| Compound | Symmetry | Case | Method | Remark | Result | experiment |
|---|---|---|---|---|---|---|
| ordered WSe1.5Te0.5 | - | freestanding sheet, +0.8% in-plane biaxial strain | HSE06 | - | theoretical band gap Eg 1.83 eV | - |
| Cu4MoTi | F-43m | - | PET-OMat-S (machine-learned potential) | - | formation enthalpy 0.13 eV/atom | - |
| AlB7N8 | Fmm2 | - | r2SCAN+D3(BJ) | - | longest Al–neighbour distance in the first coordination sphere 1.651 Å | - |
| GaP | R-3m | - | PBE | - | mean atomic volume 21.0 A^3/atom | GaP (F-43m): volume 20.24 Å³/atom (diffraction) |
| K2Te (potassium telluride) | Fm-3m | - | r2SCAN+rVV10 | - | mean atomic volume 44.8 A^3/atom | volume 45.15 Å³/atom (diffraction) |
| W7Nb | P-4m2 | +1.6% uniaxial strain along [100] | PBEsol | - | length of lattice vector c 5.021 Å; crystal density 17.61 g/cm³; average distance from each atom to its closest neighbor 2.599 Å; d_min(W–first shell) 2.510 Å; longest W–neighbour distance in the first coordination sphere 3.131 Å; average lateral strain -0.327 % | - |
| HfO5W | Pmma | under 10 GPa | PBEsol | - | unit cell dimension a 7.250 Å; lattice constant b 3.775 Å; length of lattice vector c 6.114 Å; crystal density 8.779 g/cm³; average distance from each atom to its closest neighbor 1.897 Å; d_min(Hf–first shell) 1.933 Å | - |
| Ag2Br6Se | Fm-3m | - | PET-MAD-S 1.6 (machine-learned potential) | - | mean atomic volume 28.6 A^3/atom | - |
| Se5TaV | I4mm | under 4 GPa | PET-OMat-S (machine-learned potential) | - | mean atomic volume 33.7 A^3/atom | - |
| C2MnO6 | P21/c | (001) biaxial strain, ε = +1.2% | PBE+D3(BJ) | - | net magnetization 0.33 μB per atom | - |
| B7P8Sc | Imm2 | - | vdW-DF-C09 | doubtful: it includes the strain energy of another functional's geometry | formation enthalpy 0.26 eV/atom | - |
| ordered Si0.5Ge0.5 | R-3m | (11-20) biaxial strain, ε = -1.5% | PBEsol | - | mean atomic volume 20.8 A^3/atom | - |